compound  space group  system  measured  theory  remark  result
NbSeS  P-6m2, No. 187  -  -  PBE  doubtful  electronic DOS in a window of about ±0.4 eV centered on the Fermi energy 0.692 states/eV per atom
cassiterite (SnO₂)  -  +1% biaxial strain in the (001) plane  unstrained SnO2 (rutile, P42/mnm): highest zone-centre phonon = 782 cm⁻¹ (single crystal, B2g, Raman active)  PBE  without LO-TO splitting  highest-frequency Γ mode without LO–TO splitting 690 cm-1
HgCuH₂O₂  P-4m2, No. 115  -  -  PBE  -  enthalpy of formation -0.32 eV per atom
damiaoite (PtIn₂)  -  +2% biaxial strain in the (001) plane, other dimensions held  -  PET-OMat-S (machine-learned potential)  -  lowest q = 0 optical phonon frequency ν_opt (minus sign if imaginary) 110.7 cm-1
2H-WSe₂  P6₃/mmc, No. 194  +3% biaxial strain in the (0001) plane  unstrained WSe2 (P63/mmc): highest zone-centre phonon = 310 cm⁻¹ (resonant Raman scattering)  PET-MAD-S 1.6+D3(BJ) (machine-learned potential)  without LO-TO splitting  highest-frequency Γ mode without LO–TO splitting 301 cm-1
Sr₂ZrTiO₆ (strontium zirconium titanium oxide)  Pmm2, No. 25  -  -  PBE  doubtful  m_h* (harmonic average over directions) 1.716 m₀
PtH  Fm-3m  -  -  PBEsol  -  mass per unit volume 18.28 g cm⁻³; mean nearest-neighbour (NN) spacing 2.073 angstrom; a-axis length 4.146 angstrom; average nearest-neighbor distance at the 6-coordinate Pt site 2.073 angstrom
TiSn₃S₆Se₂  Cm, No. 8  -1.2% biaxial strain in the (001) plane  -  PET-MAD-S 1.6+D3(BJ) (machine-learned potential)  -  E_strain 2.283 meV per atom; ⟨σ_∥⟩ (tension positive) -1.337 GPa
In₃GaSe₂S₂  R3m, No. 160  +1% biaxial strain in the (0001) plane  -  PBE+D3(BJ)  -  electron band mass 0.15 m₀
spinel CdGa2O4  Fd-3m  -  band gap = 3.5 eV (powder, diffuse reflectance)  PBE  -  calculated energy gap 1.80 eV
SmS  Fm-3m  -  -  SCAN  -  electronic DOS in a window of about ±0.2 eV centered on the Fermi energy 0.976 states/eV per atom; Fermi velocity averaged over the Fermi surface 1.668 10⁵ m/s; spin polarization near the Fermi level 83.02 %; maximum spin magnetic moment on a single atom 5.480 μ_B
MnSe (manganese selenide)  P6₃/mmc, No. 194  +1.5% biaxial strain in the (10-10) plane  -  PBEsol  -  maximum spin magnetic moment on a single atom 3.895 μ_B; E_strain 2.799 meV per atom; ⟨σ_∥⟩ (tension positive) 1.766 GPa